LuNi3Si2 [P6/mmm, No. 191] by MACE-MPA-0 (machine-learned potential) (remark: without LO-TO splitting) => highest zone-center phonon frequency 380 cm-1
Co4Ga [I4/m] by MACE-MPA-0 (machine-learned potential) (remark: without LO-TO splitting) => highest zone-center phonon frequency 210 cm-1
carbon dioxide [Pa-3, No. 205] by rVV10 (remark: without LO-TO splitting) => highest zone-center phonon frequency 2298 cm-1; vs measured: CO2 (alpha-CO2 (cubic), Pa-3): highest zone-centre phonon = 2344 cm⁻¹ (film, 65 K, infrared transmission spectroscopy)
Ba3Pb4 [Immm] by MACE-MPA-0 (machine-learned potential) (remark: without LO-TO splitting) => highest zone-center phonon frequency 109 cm-1
CH7Ga3O [P-1, No. 2], at 1.5 GPa by rVV10 (remark: without LO-TO splitting) => highest zone-center phonon frequency 2069 cm-1
CdGeK2O4 [I-4, No. 82] by DFT-r2SCAN (remark: without LO-TO splitting) => highest zone-center phonon frequency 745 cm-1
CaO3Zn2 [P3m1, No. 156] by DFT-PBEsol (remark: without LO-TO splitting) => highest zone-center phonon frequency 584 cm-1
ordered Cd0.25Hg0.5Zn0.25Te [I-4, No. 82] by Stillinger-Weber (force field) (remark: without LO-TO splitting) => highest zone-center phonon frequency 251 cm-1